DFT results

At the optB86b-vdW level, AlVO$_3$ [R$\bar{3}$, no. 148] (under biaxial strain of -1.5% in the (0001) plane) shows an electron spin polarization in an energy window around E$_F$ of 96.22 % and a maximum spin magnetic moment on a single atom of 1.781 μB.
According to mBJ, Al$_2$Lu$_5$LaO$_{12}$ [Cm, no. 8] has a calculated E$_g$^dir of 5.391 eV.
According to DFT-PBEsol, GeHfO$_4$ [F$\bar{4}$3m, no. 216] has a ρ$_{calc}$ of 3.392 g/cm³ and a mean bond length between the Hf site and its 4 nearest neighbours of 1.933 Å.
At the DFT-PBEsol level, Nb$_2$Ti$_2$CN$_3$ [Pmmm, no. 47] (-0.5% [010] uniaxial strain) shows a unit-cell edge length a of 3.058 Å, a b-axis lattice constant of 4.291 Å, a cell parameter along the c axis of 6.142 Å, a ρ$_{calc}$ of 6.914 g/cm³, an average nearest-neighbour interatomic distance of 2.142 Å and a d$_{min}$(C–first shell) of 2.136 Å.
At the DFT-PBE level, Ti4Mo4C5 [Cm] (-1% biaxial strain in the (010) plane) shows a unit-cell edge length a of 10.30 Å, a b-axis lattice constant of 6.135 Å, a cell parameter along the c axis of 5.990 Å, a ρ$_{calc}$ of 6.793 g/cm³, an average nearest-neighbour interatomic distance of 2.089 Å and a d$_{min}$(C–first shell) of 2.074 Å.
According to rev-vdW-DF2, Ge$_2$Si$_9$C [P3m1, no. 156] has a heat of formation of 0.19 eV/atom.
At the DFT-PBE level, AlHf [P4/mmm, no. 123] shows a cell volume per atom of 18.9 Å3/atom.
According to DFT-PBE, ZnCdTe$_2$ [P3m1, no. 156] (at a pressure of 1.5 GPa) has a cell volume per atom of 32.0 Å3/atom.
According to RPBE, trirutile Ta$_2$MgO$_6$ has a calculated VBM–CBM gap of 2.99 eV. In the lab, Ta2MgO6 (P42/mnm) shows an optical gap of 4.28 eV (at an unstated temperature, from the absorption edge in transmission, on a single crystal).
At the DFT-PBE level, Cr$_2$Si [P$\bar{3}$m1, no. 164] (under biaxial strain of -2.4% in the (11$\bar{2}$0) plane) (remark: doubtful) shows a DOS within ~0.2 eV of E$_F$ of 0.855 states/eV per atom, an electron spin polarization in an energy window around E$_F$ of -21.85 %, a maximum spin magnetic moment on a single atom of 1.316 μB, an E(ε) − E(0) of 15.00 meV/atom and an avg. in-plane stress (+ = tension) of -8.592 GPa.
At the DFT-r2SCAN level, Sr2AlNbO6 [P4/mmm] (-0.75% uniaxial strain along [100]) shows a cell volume per atom of 12.0 Å3/atom.
At the DFT-PBE level, AlGa$_3$O$_6$ [Cm, no. 8] (-3.6% [010] uniaxial strain) shows a d$_{max}$ from Al to its first coordination shell of 1.824 Å and an average lateral strain of 1.009 %.
At the revTPSS level, NbTaN$_2$ [C2, no. 5] (-3.6% strain along [100], no Poisson relaxation) (remark: doubtful) shows an effective mass of electrons of 0.46 m0.
According to HSE06@PBE, Mo$_3$WSe$_8$ [P$\bar{6}$m2, no. 187] (+1% strain along [1$\bar{1}$00], no Poisson relaxation) has a calculated E$_g$^dir of 1.933 eV.
At the DFT-PBE level, CaTiO2Se [P4/mmm] shows a shear modulus (VRH average) of 62.91 GPa, a modulus of elasticity (Hill average) of 157.5 GPa, an elastic modulus C$_{11}$ of 279.0 GPa, an elastic modulus C$_{12}$ of 111.1 GPa and an elastic modulus C$_{13}$ of 29.49 GPa.
At the DFT-PBEsol level, LaPb2TaO6 [C2/m] (+3% biaxial strain in the (001) plane) shows a unit-cell edge length a of 10.34 Å, a b-axis lattice constant of 6.069 Å, a cell parameter along the c axis of 6.047 Å, a ρ$_{calc}$ of 8.919 g/cm³, an average nearest-neighbour interatomic distance of 2.154 Å and a d$_{min}$(O–first shell) of 1.992 Å.